Calculated properties

In5NP3As (space group Imm2) was studied in PET-OMat-S (machine-learned potential), where its E$_{form}$ equals -0.10 eV/atom. orthorhombic Al$_4$P$_3$As (space group Amm2) was studied in HSE06 hybrid DFT, where its theoretical widest gap in the density of states around E$_F$ equals 2.052 eV and its theoretical energy of the lowest unoccupied state relative to the highest occupied state equals 2.052 eV. α-Zr(0001) (space group P6$_3$/mmc) (7.7 Å thick) was studied in PBEsol+SOC, where its density of states within about 0.2 eV of the Fermi energy equals 1.667 states/eV per atom. A neutral vacant silicon site in β-Si$_3$N$_4$ (supercell of 28 atoms) was studied in r2SCAN meta-GGA, where its net spin magnetization integrated over the cell equals 3.999 Bohr magnetons. Within WC, L12 Ni$_3$Fe(111) (space group Pm-3m) (6.0 Å thick) is found to have a theoretical electronic band gap of 0.00 eV. Ni(111) (16.2 Å thick) was studied in DFT (PBE), where its magnetic moment equals 0.64 μB per atom. Within WC, bismuth-site cadmium (site 2 of 2) in a sheet of ScBi$_2$SbTe$_6$ (substituted fraction x = 1/4) (remark: doubtful: it includes the strain energy of another functional's geometry) is found to have a substitutional energy of 0.43 eV. Within MACE-MPA-0 (machine-learned potential), a neutral vacant nitrogen site (site 1 of 4) in orthorhombic HfZr$_2$TiN$_4$ (space group Pmm2) (32-atom supercell, referenced to the pure elements) is found to have a formation energy of 2.96 eV. orthorhombic W$_3$Ge$_2$Si$_4$ (space group Fmm2) was studied in SevenNet-0 (machine-learned potential), where its bulk modulus K equals 189 GPa. Within r2SCAN meta-GGA, orthorhombic TaNbAsP (space group Imm2) is found to have an E$_{form}$ of -0.88 eV/atom. alpha-NaS (space group P-62m) was studied in DFT (PBEsol), where its theoretical electronic band gap equals 0.73 eV. Within HSE06@PBE, MgO(110) (8.9 Å thick) is found to have a theoretical electronic band gap of 3.67 eV. When bulk MgO (Fm-3m) is measured, the band gap is 7.8 eV. Within r2SCAN+rVV10, monoclinic WMoTe$_4$ (space group Cm) is found to have an E$_{form}$ of -0.19 eV/atom. Within HSE06@PBE, monoclinic AlTaO$_4$(110) (space group C2/m) (7.2 Å thick) is found to have an EA of 2.56 eV. Neutral sulfur on the silicon site in tetragonal ZrSiS (space group P4/nmm) (24-atom supercell, referenced to the pure elements) was studied in DFT (PBE) (remark: doubtful: it includes the strain energy of another functional's geometry), where its formation energy equals 0.52 eV. Within DFT (PBEsol), triclinic SiGe$_3$S$_4$Se$_4$ (space group P1) (remark: doubtful: it includes the strain energy of another functional's geometry) is found to have an E$_{form}$ of -0.33 eV/atom. Within MS2, orthorhombic CoP (space group Pnma) is found to have a density of states within about 0.2 eV of the Fermi energy of 0.484 states/eV per atom. Within DFT (PBEsol), orthorhombic In$_2$AlAs$_2$Sb(010) (space group Imm2) (6.5 Å thick) is found to have a mean nearest-neighbour (NN) spacing of 2.610 Å, a slab thickness d between the centres of the outermost atoms of 4.955 Å and a minimum atomic pair distance r$_{min}$ of 2.510 Å. orthorhombic SnSiO$_4$(010) (space group Cmmm) (9.7 Å thick) was studied in DFT (PBEsol), where its specific surface energy equals 1.33 J/m2. HfZr3NbC3N2 (space group Imm2) was studied in DFT (PBEsol), where its mean atomic volume equals 11.9 A^3/atom. Within DFT (PBEsol), the (010) surface of AlNbO4 (space group Pbcn) (11.3 Å film) is found to have a specific surface energy of 1.15 J/m2. Within DFT (PBE), tetragonal WGe$_2$(100) (space group I4/mmm) (5.0 Å thick) is found to have a density of states within about 0.2 eV of the Fermi energy of 0.507 states/eV per atom. Within r2SCAN meta-GGA, the (100) surface of Be3Ni (space group I4/mmm) (9.4 Å film) is found to have a theoretical electronic band gap of 0.00 eV. Cd substituting for Mg (site 3 of 3) in Mg5Al3 (space group C2) (20% Cd) was studied in DFT-LDA, where its cell length a equals 6.058 Å, its lattice constant b equals 8.564 Å, its c equals 6.560 Å, its ⟨d$_{NN}$⟩ (dopant site, 12-fold coordination) equals 3.003 Å and its relative change in volume per atom equals -1.137 %.